Calculated properties

Cu2MnSiS3Se [Cm]
functional: DFT (PBEsol)
polycrystalline shear wave velocity: 2.505 km/s
θD from elastic constants: 316.3 K

IrFe₄Ti [F-43m, No. 216], -1.2% [001] uniaxial strain
functional: rVV10
volume per atom: 12.6 Å^3/atom

WMgCd₂O₆ [P2₁/c, No. 14]
functional: WC
hole effective mass (harmonic mean over directions): 3.597 m_0

HgPd2Ag [Fm-3m]
functional: DFT (PBEsol)
E_form: -0.18 eV per atom

Sr3SiO [Imma], +0.5% biaxial strain in the (100) plane
functional: HSE06 hybrid DFT
calculated band gap Eg: 0.62 eV
measured: Sr3SiO (Pnma): optical gap 0.84 eV (from a Tauc plot for a direct gap, at room temperature, by diffuse reflectance, on a pressed powder)

C₆H₄F₄Br₂P₂ [P-1, No. 2]
functional: HSE06+D3
volume per atom: 16.3 Å^3/atom

Ag₃Co₄ [I4/mmm, No. 139], at the lattice parameters of Ir₄Ag₃
functional: HSE06 hybrid DFT
calculated band gap Eg: 0.00 eV

Al₅PdFe₄ [P4/mmm, No. 123]
functional: DFT (PBEsol)
magnetic moment per atom: 0.20 μB per atom

BiYLa₂Te₂ [Imm2, No. 44], +2.4% [001] uniaxial strain
functional: HSE12
volume per atom: 33.2 Å^3/atom

TiZrSi [P4/nmm, No. 129]
functional: r2SCAN+rVV10
density of states within about 0.2 eV of the Fermi energy: 0.740 states/eV per atom

SiSe₂ [P-3m1, No. 164], -3% [11-20] uniaxial strain
functional: SCAN0
calculated band gap Eg: 1.71 eV
measured: unstrained SiSe2 (phase not stated): band gap 2.4 eV

Pb5Se4Te [I4/mmm]
functional: r2SCAN meta-GGA
CBM effective mass: 0.16 m_0

Y3SiN [Cmcm]
functional: PET-OMat-S (machine-learned potential)
volume per atom: 21.0 Å^3/atom

TlNaBr₂Cl₂ [Cm, No. 8]
functional: HSE06+D3
average distance from the Na site to its 6 nearest neighbors: 2.891 angstrom

Mo₉Nb₂Ti [Immm, No. 71]
functional: DFT (PBEsol)
volume per atom: 15.6 Å^3/atom

In4Se5S3 [Cm], Cm order with 44% unlike pairs
functional: DD-RSH-CAM
calculated band gap Eg: 1.15 eV

MgZn6S7 [R3m]
functional: HSE06 hybrid DFT
volume per atom: 20.2 Å^3/atom

Cu₃Zn₄ [I4/mmm, No. 139], -3% [110] uniaxial strain
functional: HSE06 hybrid DFT
calculated band gap Eg: 0.00 eV

Al₂CrNb₃C₂ [P3m1, No. 156]
functional: DFT (PBEsol)
density of states within about 0.2 eV of the Fermi energy: 0.437 states/eV per atom
polycrystalline shear modulus in the Voigt-Reuss-Hill approximation: 122.2 GPa
Young's modulus (Voigt–Reuss–Hill average): 301.1 GPa
elastic constant C11: 335.8 GPa
elastic constant C12: 98.84 GPa
elastic constant C13: 127.6 GPa

VWTa₂S₈ [Imm2, No. 44], at 1.5 GPa
functional: r2SCAN+D3(BJ)
volume per atom: 18.0 Å^3/atom

Ru₅ZrSi₄ [P4/mmm, No. 123], shear strain of +2.25% between the [001] and [100] directions
functional: DFT-LDA
density of states within about 0.2 eV of the Fermi energy: 0.445 states/eV per atom

LaScSe₃ [P2₁/m, No. 11]
functional: DFT (PBEsol)
average distance from the La site to its 6 nearest neighbors: 3.042 angstrom

Zn6TiO8 [Fm-3m]
functional: DFT (PBEsol)
CBM effective mass: 0.24 m_0

WAs₂ [C2/m, No. 12], ε_biax = +2.4% in the (100) plane, all other strains zero
functional: r2SCAN meta-GGA
power reflection coefficient at 589 nm: 46.68 %
refractive index n (λ = 589 nm): 4.337
optical extinction coefficient at a wavelength of 589 nm: 2.013
refractive index n (λ = 193 nm): 1.719
optical extinction coefficient at a wavelength of 193 nm: 2.984